According to MS2, the Fe-Ir-Mn compound FeIrMn2 (#225) (+1% uniaxial deformation along [001]) has a magnetic moment of 1.76 μB per atom.

At the LAK level, PbSnSbBi (#160) shows an electronic density of states near the Fermi level (within about 0.2 eV) of 0.449 states/eV per atom and a Fermi-surface average of vF of 6.863 10⁵ m/s.

At the PET-MAD-S 1.6 (machine-learned potential) level, YScIn2N4 (Pmmm) (+1% uniaxial strain along [001]) shows a volume of 12.9 A^3/atom.

At the GFN1-xTB (tight binding) level, NbMoS2Se2 (P3m1) shows a N(EF) of 1.003 states/eV per atom.

According to PBE+D3(BJ), BiSb3Se6 (#160) (ε_biax = -1.5% in the (0001) plane) has an energy difference ΔE with respect to the unstrained lattice of 3.500 meV atom⁻¹ and an average of the two in-plane principal stresses (tension taken as positive) of -1.409 GPa.

According to PBE, Al2O3 (R-3) (-1.5% biaxial strain in the (0001) plane) has a lattice constant a of 4.777 angstrom, a cell parameter along the c axis of 13.65 angstrom, a D_calc of 3.766 g/cc, a mean nearest-neighbor separation of 1.848 angstrom, a shortest O–neighbor distance in the first coordination shell of 1.830 angstrom and a longest O bond length in the first coordination shell of 2.011 angstrom. As measured, unstrained Al2O3 (hexagonal close-packed oxygen (corundum), R-3c) has a density of 3.96 g/cm³.

According to PBEsol, α-NaN3 (at a pressure of 4.5 GPa) has a lattice constant a of 5.670 angstrom, a unit-cell edge length b of 3.502 angstrom, a cell parameter along the c axis of 4.952 angstrom, a D_calc of 2.228 g/cc, a mean nearest-neighbor separation of 1.472 angstrom and a shortest Na–neighbor distance in the first coordination shell of 2.352 angstrom. In experiments on NaN3 (C2/m), a = 6.211, b = 3.658, c = 5.323 Å (on the paper's own axes). In experiments on NaN3 (R-3m) at ambient pressure, the density is 1.85 g/cm³ (298 K).

At the PBE level, Cu5Zn8 (I-43m) shows a lattice constant a of 8.883 angstrom, a D_calc of 7.966 g/cc and a mean nearest-neighbor separation of 2.547 angstrom. Experimentally, it has a = 8.86 Å (γ, cI52).